We ran DFT-r2SCAN on Fe₄Pd₅ in I4/mmm (remark: doubtful: the cell's symmetry or starting geometry may have kept it from a lower structure) and found that its lattice constant a is 7.929 Å, its lattice constant c is 3.983 Å and its mean distance to the nearest neighbour is 2.601 Å. We ran DFT-HSE06 on CsAu₂F₇ in C2/c and found that its lattice constant a is 11.56 Å, its lattice constant b is 11.02 Å, its lattice constant c is 7.688 Å, its density is 5.341 g/cm³, its mean distance to the nearest neighbour is 2.032 Å and its β of the conventional cell is 123.0 °. We ran DFT-r2SCAN on substitutional gallium on the indium site (14-fold site) in ordered Sr₀.₅Ca₀.₅LaIn₂ in R3̄m (1 in 16) and found that its lattice constant a is 5.573 Å, its lattice constant c is 27.36 Å, its mean distance from the doped site to its 14 nearest neighbours is 3.630 Å and its change in volume per atom is -0.974 %. When Mg5Cd3S8 in P-4 is calculated with DFT-r2SCAN, the lattice constant a is 5.738 Å and the lattice constant c is 11.47 Å. We ran DFT-r2SCAN on NbWSi2C4 in P3m1 and found that its lattice constant a is 3.146 Å, its lattice constant c is 11.06 Å, its density is 6.673 g/cm³, its mean distance to the nearest neighbour is 1.938 Å and its shortest distance between two atoms is 1.890 Å. We ran DFT-r2SCAN on substitutional arsenic on the tellurium site (next to 4 Hg) in ordered Cd₀.₂Hg₀.₈Te in I4̄ (1 in 15) and found that its lattice constant a is 10.33 Å, its lattice constant c is 6.518 Å, its mean distance from the doped site to its 4 nearest neighbours is 2.573 Å and its change in volume per atom is -2.021 %. When substitutional rhenium on the germanium site in Ag₂GeS₃ in Cmc2₁ (25% Re) is calculated with DFT-HSE06, the lattice constant a is 11.89 Å, the lattice constant b is 7.079 Å, the lattice constant c is 6.470 Å, the mean distance from the doped site to its 4 nearest neighbours is 2.235 Å and the change in volume per atom is 0.009 %. We ran DFT-r2SCAN on ordered In₀.₄Al₀.₆As₀.₈Sb₀.₂ in I4̄m2 and found that its lattice constant a is 4.203 Å and its lattice constant c is 29.74 Å. We ran DFT-r2SCAN on BaNi₃ in P6₃/mmc and found that its lattice constant a is 4.084 Å and its lattice constant c is 10.63 Å. We ran DFT-r2SCAN on CuH3NCl in I213 and found that its lattice constant a is 8.362 Å. As measured, CuH3NCl (I213) has a = 8.414 Å (146 K, diffraction). We ran DFT-r2SCAN on TiTaNbCo₉ in Amm2 and found that its lattice constant a is 3.579 Å, its lattice constant b is 5.066 Å and its lattice constant c is 15.20 Å. We ran DFT-HSE06 on InGaAs2 in Pmc21 and found that its lattice constant a is 4.150 Å, its lattice constant b is 7.215 Å, its lattice constant c is 6.840 Å, its density is 5.423 g/cm³, its mean distance to the nearest neighbour is 2.506 Å and its shortest distance between two atoms is 2.459 Å. We ran DFT-r2SCAN on Zr substituting for La (8-fold site) in SrMg4La5 in P4/mmm (1 in 20) and found that its lattice constant a is 4.000 Å, its lattice constant c is 21.22 Å, its mean distance from the doped site to its 8 nearest neighbours is 3.177 Å and its change in volume per atom is -1.704 %. When CaCoGa₄ in P2₁/m is calculated with DFT-r2SCAN, the lattice constant a is 4.051 Å, the lattice constant b is 6.509 Å and the lattice constant c is 8.043 Å. When Cd substituting for Mg (next to 4 In and 8 Mg) in Mg6InAl in P4/mmm (1 in 24) is calculated with DFT-r2SCAN, the lattice constant a is 4.439 Å, the lattice constant c is 8.706 Å, the mean distance from the doped site to its 12 nearest neighbours is 3.142 Å and the change in volume per atom is -0.112 %. We ran DFT-PBEsol on a (110) film of Y4AgAl3 (about 10 Å thick) and found that its lattice constant a is 5.020 Å, its lattice constant b is 14.48 Å, its mean distance to the nearest neighbour is 3.016 Å and its height between the outermost atoms is 7.966 Å. We ran DFT-PBEsol on substitutional germanium on the aluminum site in In₂AlSb₃ in Cmc2₁ (1 in 4) and found that its lattice constant a is 5.913 Å, its lattice constant b is 6.115 Å, its lattice constant c is 17.11 Å, its mean distance from the doped site to its 8 nearest neighbours is 3.138 Å and its change in volume per atom is 0.301 %. When substitutional bromine on the oxygen site (4-fold site) in hexagonal La₂O₃ in P3̄m1 (1 in 27) is calculated with DFT-r2SCAN, the lattice constant a is 4.008 Å, the lattice constant c is 6.144 Å, the mean distance from the doped site to its 4 nearest neighbours is 2.848 Å and the change in volume per atom is 4.017 %. When substitutional tungsten on the tantalum site in ordered K₀.₅Na₀.₅TaO₃ in Amm2 (1 in 6) is calculated with DFT-r2SCAN, the lattice constant a is 7.907 Å, the lattice constant b is 5.596 Å, the lattice constant c is 5.596 Å, the mean distance from the doped site to its 6 nearest neighbours is 1.940 Å and the change in volume per atom is -0.951 %. When substitutional aluminum on the silicon site in ThCr2Si2-type NpCo₂Si₂ (1 in 10) is calculated with DFT-PBEsol (remark: not the ground state), the lattice constant a is 3.820 Å, the lattice constant c is 9.740 Å, the mean distance from the doped site to its 5 nearest neighbours is 2.355 Å and the change in volume per atom is 0.977 %. We ran DFT-r2SCAN on substitutional barium on the lanthanum site in La₂Ir₂Cu in C2/m (1 in 12) and found that its lattice constant a is 9.617 Å, its lattice constant b is 5.816 Å, its lattice constant c is 4.304 Å, its mean distance from the doped site to its 15 nearest neighbours is 3.387 Å and its change in volume per atom is 0.750 %. When Ba₃Au₄Cu₂ in C2/m is calculated with DFT-r2SCAN, the lattice constant a is 11.87 Å, the lattice constant b is 4.643 Å, the lattice constant c is 9.170 Å, the density is 9.014 g/cm³, the mean distance to the nearest neighbour is 2.853 Å and the β of the conventional cell is 104.6 °. We ran r2SCAN+D3(BJ) on substitutional rhodium on the tungsten site in 2H-WSe₂ (25% Rh) and found that its lattice constant a is 3.327 Å, its lattice constant c is 12.87 Å, its mean distance from the doped site to its 6 nearest neighbours is 2.473 Å and its change in volume per atom is 0.180 %. We ran DFT-PBEsol on Co8Pt in I4/mmm and found that its lattice constant a is 7.494 Å, its lattice constant c is 3.530 Å, its density is 11.17 g/cm³, its mean distance to the nearest neighbour is 2.418 Å and its mean distance from Co to its 12 nearest neighbours is 2.492 Å. When substitutional yttrium on the barium site in BaSr₂SnN in P2/m (1 in 6) is calculated with DFT-PBEsol, the lattice constant a is 5.194 Å, the lattice constant b is 5.194 Å, the lattice constant c is 5.279 Å, the mean distance from the doped site to its 2 nearest neighbours is 2.278 Å and the change in volume per atom is -1.852 %. When Pd substituting for Al in AgAlO2 in P63/mmc (1 in 8) is calculated with DFT-r2SCAN, the lattice constant a is 2.912 Å, the lattice constant c is 12.30 Å, the mean distance from the doped site to its 6 nearest neighbours is 2.061 Å and the change in volume per atom is 2.618 %. When substitutional silicon on the copper site in Bi₂CuO₄ in P4/ncc (1 in 4) is calculated with DFT-r2SCAN (remark: not the ground state), the lattice constant a is 8.520 Å, the lattice constant c is 5.855 Å, the mean distance from the doped site to its 4 nearest neighbours is 1.710 Å and the change in volume per atom is 0.665 %. When substitutional indium on the tin site in U₂Ir₂Sn in P4/mbm (16.7% In) is calculated with DFT-PBEsol, the lattice constant a is 7.582 Å, the lattice constant c is 3.485 Å, the mean distance from the doped site to its 14 nearest neighbours is 3.231 Å and the change in volume per atom is -0.062 %. When YSc₆GaN₈ in Pmm2 is calculated with DFT-HSE06, the lattice constant a is 4.526 Å, the lattice constant b is 4.536 Å and the lattice constant c is 9.016 Å. When substitutional antimony on the germanium site (site 1 of 4) in Sn₃Ge₄Se₂Te₅ in Cm (6.25% Sb) is calculated with DFT-r2SCAN, the lattice constant a is 7.919 Å, the lattice constant b is 4.284 Å, the lattice constant c is 24.36 Å, the mean distance from the doped site to its 6 nearest neighbours is 3.092 Å and the change in volume per atom is 1.002 %. We ran DFT-r2SCAN on substitutional antimony on the germanium site (site 2 of 2) in ordered Sn₀.₂₅Ge₀.₁₂₅Si₀.₆₂₅ in P3m1 (1 in 6) and found that its lattice constant a is 4.075 Å, its lattice constant c is 26.82 Å, its mean distance from the doped site to its 4 nearest neighbours is 2.632 Å and its change in volume per atom is 1.069 %. We ran DFT-r2SCAN on substitutional cobalt on the platinum site (4-fold site) in Ca₂TiPt₃Si₄ in C222 (1 in 9) and found that its lattice constant a is 5.774 Å, its lattice constant b is 5.782 Å, its lattice constant c is 10.53 Å, its mean distance from the doped site to its 4 nearest neighbours is 2.439 Å and its change in volume per atom is -0.916 %.